Calculated properties

cubic NaBa2ReO6 in No. 225 by DFT-r2SCAN => compression modulus 94 GPa
Zr3Ti2Pt3 in P63/mcm by DFT-r2SCAN => volumetric mass density 10.78 g/cm^3, ΔE vs. competing phases -22 meV per atom, cohesive energy 6.40 eV atom⁻¹, DOS(E_F) 0.85 per eV per atom
tetragonal GdPt2Ge2 in No. 139 by DFT-r2SCAN => total magnetic moment per atom 0.00 μB/atom
monoclinic AuAsO4 in No. 15 by r²SCANh => calculated bandgap 3.37 eV
orthorhombic Ba2In2O5 by DFT-PBE => cell volume per atom 17.5 Å3/atom [experiment: volume = 16.97 Å³/atom (diffraction)]
HgPdF4 in I4/mcm by DD-r²SCANH with spin-orbit coupling => energy by which the lowest direct gap exceeds the band gap with the DD-r2SCANH functional 0.02 eV
rhombohedral Cu2PtCl6 in No. 148 by r²SCAN+rVV10 => cell volume per atom 20.9 Å3/atom
LiF in Pm-3n by DFT-HSE06 => calculated direct gap E_g^dir 8.79 eV, volumetric mass density 1.76 g/cm^3 [experiment: LiF (Fm-3m): density = 2.638 g/cm³ (single crystal, 298 K); LiF (rock-salt, Fm-3m): band gap = 14.0 eV (approximate)]
orthorhombic MgPd2 in No. 62 by DFT-r2SCAN => formation energy per atom -0.59 eV atom⁻¹
hexagonal YPdTl in No. 189 by DFT-PBE => formation energy per atom -0.66 eV atom⁻¹
cubic RhPdAl2 in No. 225 by DFT-r2SCAN => formation energy per atom -0.97 eV atom⁻¹
Li2NiO3 in C2/m by DFT-HSE06 => calculated direct gap E_g^dir 3.19 eV
monoclinic Na2CdSe2 in No. 14 by r²SCAN+rVV10 => volumetric mass density 4.21 g/cm^3, ΔE vs. competing phases -4 meV per atom, cohesive energy 2.88 eV atom⁻¹
trigonal Eu2H3Cl in No. 164 by DFT-r2SCAN => volumetric mass density 6.02 g/cm^3, ΔE vs. competing phases 10 meV per atom, cohesive energy 3.33 eV atom⁻¹
tetragonal Mn4P2S in No. 119 by r²SCAN+rVV10 => cell volume per atom 18.9 Å3/atom
rhombohedral La3S3Cl in No. 161 by DFT-r2SCAN => compression modulus 61 GPa
tetragonal Cd2AsCl in No. 115 by DFT-r2SCAN => cell volume per atom 28.8 Å3/atom
rhombohedral Cs2LaGaBr6 in No. 148 by DFT-r2SCAN => cell volume per atom 40.8 Å3/atom
FeSi2O5(OH) in P-1 by r²SCAN+U => max. atomic moment 4.05 μ_B, saturation magnetization 0.00 T, energy of the lowest non-ferromagnetic order relative to the ferromagnetic state -1 meV per magnetic atom
orthorhombic K2Ni3Te4 in No. 69 by DFT-PBE => total magnetic moment per atom 0.00 μB/atom
tetragonal CoPa2O6 in No. 142 by r²SCAN+U => volumetric mass density 9.20 g/cm^3, ΔE vs. competing phases 5 meV per atom
monoclinic Rb2Sc2SnSe5 in No. 11 by r²SCAN+rVV10 => total magnetic moment per atom 0.00 μB/atom
tetragonal Sr4Bi2O in No. 139 by DFT-r2SCAN => volumetric mass density 5.88 g/cm^3, ΔE vs. competing phases -78 meV per atom, cohesive energy 3.80 eV atom⁻¹
orthorhombic NiAlO2(OH) in No. 36 by r²SCAN+U => max. atomic moment 1.61 μ_B, saturation magnetization 0.00 T, energy of the lowest non-ferromagnetic order relative to the ferromagnetic state -50 meV per magnetic atom